PdPtMn2 [F-43m] by WC (remark: not the ground state; doubtful: it includes the strain energy of another functional's geometry) => formation enthalpy -0.01 eV atom⁻¹
Zr4HfO10 [R-3m], +2% biaxial strain in the (0001) plane by HSEsol => computed band-gap energy 4.96 eV
Ge2CO6 [C222] by PBEsol => V/N 13.1 Å³ per atom
anatase (TiO2), +0.5% biaxial strain in the (110) plane by Buckingham (force field) => V/N 11.4 Å³ per atom; vs experimental value: unstrained TiO2 (I41/amd): volume 11.17 Å³/atom (diffraction)
K2PbSnO3 [C2], +2% biaxial strain in the (001) plane, other dimensions held by LAK (remark: doubtful: it includes the strain energy of another functional's geometry) => strain energy per atom -2.072 meV atom⁻¹
Ni4Pt2Si3 [Amm2] by MACE-MPA-0 (machine-learned potential) => V/N 12.7 Å³ per atom
CGeSi10 [Cm] by PBE => formation enthalpy 0.15 eV atom⁻¹
NbW2S6, 2D slab, -2.4% uniaxial strain along a shortest lattice vector by PBE => computed band-gap energy 0.00 eV
HgMnTe2 [Pmmm] by LAK => magnetic moment per atom 0.00 Bohr magnetons per atom
CaNi2Ge2 [I4/mmm] by LAK => D(E) averaged from about 0.2 eV below to about 0.2 eV above E_F 0.590 states/eV per atom
CuPt-type PtAg by SCAN => D(E) averaged from about 0.2 eV below to about 0.2 eV above E_F 0.372 states/eV per atom, Fermi-surface average of v_F 8.996 10⁵ m/s
1T-TiSe2 [P-3m1] by vdW-DF-C09 => computed band-gap energy 0.00 eV; vs experimental value: band gap 0.08 eV (1T, normal (undistorted) phase, single crystal, ARPES)
Pb2RuTaO6 [P4/mmm], -1% uniaxial strain along [001] by LDA => D(E) averaged from about 0.2 eV below to about 0.2 eV above E_F 0.376 states/eV per atom, electron spin polarization in an energy window around E_F -21.44 %, maximum site-projected spin moment 0.549 μB
In2NP [P-4m2] by LDA => bulk modulus B_0 98 GPa
CdInGaSe4 [P222] by PBEsol+D3(BJ) => computed minimum direct energy gap 0.921 eV
Ti4MoCAs4 [P3m1] by PBE => magnetic moment per atom 0.19 Bohr magnetons per atom
Mn3HgTe4 [P-43m], at 2 GPa by PBE => magnetic moment per atom 1.83 Bohr magnetons per atom
ordered AlP0.8Sb0.2 [I-4] by GFN1-xTB (tight binding) => G_H 33.92 GPa, modulus of elasticity (Hill average) 87.33 GPa, C11 106.7 GPa, C12 45.57 GPa, C13 53.15 GPa, C33 98.45 GPa
ordered In0.5Ga0.5N [P3m1], -3% uniaxial strain along [11-20] by PBE+D3 => strain energy per atom 7.307 meV atom⁻¹, axial stress under uniaxial loading (tensile positive) -5.573 GPa
K2CuFeBr6 [P4/mmm] by PBE => D(E) averaged from about 0.2 eV below to about 0.2 eV above E_F 0.482 states/eV per atom, electron spin polarization in an energy window around E_F -46.34 %
Sr2HfSnO6 [P4/mmm] by LDA => mass density 7.125 g/cm3, mean nearest-neighbor separation 2.184 Å, lattice parameter along the a axis 4.056 Å, lattice constant c 8.054 Å, avg. NN distance at the Hf site (6 neighbors) 2.026 Å
Ge2SbScTe5 [P3m1] by GLLB-SC => hole effective mass m_h* harmonically averaged over directions 0.126 mₑ
CdRh2O4 [Fd-3m] by PBE => V/N 12.6 Å³ per atom
MgTaO3 [Pm-3m] by PBE (remark: without LO-TO splitting) => highest phonon wavenumber at q = 0 (without LO–TO splitting) 616 cm⁻¹